Calculated properties

PET-OMat-S+D3(BJ) (machine-learned potential) gives double perovskite caesium silver indium bromide (Fm$\bar{3}$m, No. 225) a formation enthalpy of -1.42 eV per atom.

MACE-MPA-0 (machine-learned potential) predicts that a neutral O vacancy defect (VO) (site 6 of 10) in In$_{4}$AsPO$_{10}$ (P1, No. 1) (32-atom cell, from the pure elements) has a defect formation energy of 4.49 eV.

r²SCAN+rVV10 gives NbTaPdSe$_{6}$ (Cm, No. 8) a density of states N(E) averaged over approximately E$_{F}$ ± 0.4 eV of 0.176 states/eV per atom.

r²SCAN gives Au on the Cu site (AuCu) in CuCaP (P6$_{3}$/mmc, No. 194) (1 in 8) a lattice parameter along the a axis of 4.043 Å, a unit-cell parameter c of 7.906 Å, an average distance from the dopant site to its 3 nearest neighbors of 2.445 Å and an atomic volume change ΔΩ/Ω$_{0}$ of 1.816 %.

GGA-PBE gives cadmium hafnate (R3c, No. 161) (remark: doubtful: it includes the strain energy of another functional's geometry) a formation enthalpy of -2.46 eV per atom.

optB88-vdW predicts that a nanosheet of In$_{3}$Se$_{2}$S (Cm, No. 8) (1 layer) (remark: doubtful) has a reciprocal of the direction-averaged inverse hole effective mass of 3.469 m_0.

GGA-PBE gives NiCo$_{3}$Si$_{4}$ (P2$_{1}$, No. 4) a density of states N(E) averaged over approximately E$_{F}$ ± 0.4 eV of 0.366 states/eV per atom.

WC gives a neutral Na vacancy (4-fold site) in Na3BN2 (P21/c) (24-atom cell, from the pure elements) (remark: doubtful: it includes the strain energy of another functional's geometry) a defect formation energy of 2.59 eV.

GGA-PBEsol predicts that W substituting for Hf (next to 2 C and 4 N) in Hf3C2N (I4/mmm) (1 in 15) has a density of states N(E) averaged over approximately E$_{F}$ ± 0.4 eV of 0.198 states/eV per atom.

Measurements on bulk TiH2 (Fm-3m) find a band gap of 0 eV (metallic, no gap). RPBE predicts that the delta-titanium(II) hydride (110) surface (Fm$\bar{3}$m, No. 225) (6.2 Å film) has a theoretical band gap E$_{g}$ of 0.00 eV.

revPBE gives a neutral Ca vacancy defect (VCa) in Ga$_{2}$CaSb$_{2}$ (R$\bar{3}$m, No. 166) (35-atom cell, from the pure elements) a defect formation energy of 2.30 eV.

GGA-PBE predicts that the In$_{5}$N$_{4}$As (100) surface (Imm2, No. 44) (3.7 Å film) has a mean nearest-neighbour distance of 2.140 Å, a film thickness t from the outermost nuclear positions of 4.640 Å and a minimum interatomic distance of 2.084 Å.

GGA-PBE gives the dicesium tin hexaiodide double perovskite (111) surface (13.9 Å film) a conduction band minimum below the vacuum level of 5.22 eV.

Measurements on Fe (α (bcc), Im-3m) find a mean surface energy of 2.2 J/m². RPBE predicts that the (111) surface of bcc Fe (Im-3m) (6.4 Å film) (remark: doubtful: it includes the strain energy of another functional's geometry) has a surface energy per unit area of 2.49 J m⁻².

vdW-DF gives HfTiS4 (P-3m1) a theoretical energy of the lowest unoccupied state relative to the highest occupied state of 0.182 eV.

optB86b-vdW predicts that a neutral Se vacancy defect (VSe) (site 4 of 4) in MnSb$_{2}$Se$_{4}$ (P$\bar{1}$, No. 2) (28-atom cell) (remark: not the ground state; doubtful) has a spin polarisation near the Fermi level of -1.86 %.

LDA gives LiHg3 (P63/mmc) (under +1.2% of biaxial strain in the (0001) plane) a density of states N(E) averaged over approximately E$_{F}$ ± 0.4 eV of 0.256 states/eV per atom.

r²SCAN predicts that Zn$_{4}$HgMgO$_{6}$ (Cm, No. 8) (remark: doubtful: it includes the strain energy of another functional's geometry) has a ΔH$_{mix}$ relative to MgZn$_{2}$O$_{3}$ (Cm) and HgZn$_{2}$O$_{3}$ (Cm) of 4.357 meV/atom.

PBE0@PBE predicts that tritantalum pentanitride (Cmcm, No. 63) has a theoretical minimum direct band gap of 3.221 eV.

Measurements on undoped AlAs (cubic, F-43m) find a band gap of 2.16 eV (indirect). HSE06 gives Cd on the Al site (CdAl) in aluminium arsenide (1 in 27) a theoretical largest energy gap near the Fermi level of 1.987 eV, a theoretical energy of the lowest unoccupied state relative to the highest occupied state of 0.000 eV and a maximum atom-resolved spin moment of 0.072 Bohr magnetons.

PET-OMat-S (machine-learned potential) gives a neutral Ni vacancy in CoPdNi (P3m1) (27-atom cell, from the pure elements) a defect formation energy of 1.62 eV.

GGA-PBE predicts that TaMoN2 (P-3m1) has a density of states N(E) averaged over approximately E$_{F}$ ± 0.2 eV of 0.391 states/eV per atom and a mean Fermi velocity ⟨v$_{F}$⟩ of 6.187 10⁵ m/s.

GGA-PBEsol gives SrCa2PbO (P4/mmm) a theoretical density of 5.447 g/cc, a mean nearest-neighbour distance of 2.651 Å, a lattice parameter along the a axis of 4.866 Å, a unit-cell parameter c of 5.034 Å, a mean Sr–neighbor distance (2 nearest neighbors) of 2.517 Å and a mean Ca–neighbor distance (2 nearest neighbors) of 2.433 Å.

GGA-PBEsol gives the ditantalum pentoxide (010) surface (Cmmm, No. 65) (13.0 Å film) a mean nearest-neighbour distance of 1.930 Å, a film thickness t from the outermost nuclear positions of 11.02 Å and a minimum interatomic distance of 1.881 Å.